Simulation summary

crystal & space group & system & functional & remark & result & measured \\
\hline
D019 Ni₃Sn & - & (101̄0) facet, film thickness 4.5 Å & HSE03 & - & calculated electronic band gap 0.0 eV & bulk Ni3Sn (P63/mmc): band gap = 0 eV (a metal, no gap) \\
Pt₈PdAl₂ & C2/m, #12 & - & r2SCAN & - & cell volume per atom 15 Å^3/atom & - \\
ordered Sn₀.₈Ge₀.₂SSe & Cm, #8 & - & LDA & - & calculated electronic band gap 0.6 eV & - \\
CuInSnS₄ & Imma, #74 & - & r2SCAN & - & cell parameter a 7.431 angstrom; cell parameter along the b axis 7.468 angstrom; unit cell dimension c 10.51 angstrom & - \\
RuRh₄Al₅ & P4/mmm, #123 & (110) facet, film thickness 8.4 Å & PBEsol & - & γ_surf 2.3 J m⁻² & - \\
Hf₅Co₂Au & I4/mcm, #140 & - & HSE06 & - & electronic density of states near the Fermi level (within about 0.4 eV) 0.636 states/eV per atom & - \\
4H-SiC & P6₃mc, #186 & - & HSE06 & - & calculated max. energy gap near E_F 3.167 eV; calculated energy gap between occupied and unoccupied states 3.167 eV & band gap = 3.3 eV (4H, approximate) \\
SrMg₉Pd₃ & P1̄, #2 & neutral Mg vacancy defect (next to 7 Mg and 3 Pd), 26 atoms per supercell, pure elements as reference & PBEsol & - & formation energy E_f 1.1 eV & - \\
RbK₂Bi & P6̄m2, #187 & (112̄0) facet, film thickness 6.2 Å & r2SCAN & - & γ_surf 0.2 J m⁻² & - \\
Cs₂TeCl₄I₂ & I4/mmm, #139 & - & TASK & - & strong-absorption onset (α = 10 μm⁻¹) 2.701 eV; R(589 nm) 14.95 %; refractive index at 589 nm 2.261; imaginary part of the refractive index at 589 nm 0.000; refractive index at 193 nm 1.741; imaginary part of the refractive index at 193 nm 1.469 & - \\
Ba₃SiO₅ & I4/mcm, #140 & Si-site Co, site fraction 1/4 & HSE06 & doubtful & calculated max. energy gap near E_F 2.229 eV & - \\
TaRuO₄ & I4₁md, #109 & (110) facet, film thickness 7.2 Å & r2SCAN & - & γ_surf 1.5 J m⁻² & - \\
CaZnP & C2/m, #12 & (110) facet, film thickness 11.2 Å & AM05 & - & E_vac − E_F 3.1 eV & - \\
Y₃PtAl₃Ge₂ & P6̄2m, #189 & neutral Ge vacancy defect, 27 atoms per supercell, pure elements as reference & r²SCAN+SOC & doubtful: it includes the strain energy of another functional's geometry & formation energy E_f 2.3 eV & - \\
CaZn₂GaSi & I4̄m2, #119 & (100) facet, film thickness 6.0 Å & r2SCAN & - & average nearest-neighbor distance 2.631 angstrom; z_max − z_min of the slab's atomic positions 4.442 angstrom; shortest interatomic contact 2.435 angstrom & - \\
PdNiIn₂ & Fm3̄m, #225 & - & r2SCAN & - & formation energy from the elements -0.3 eV/atom & - \\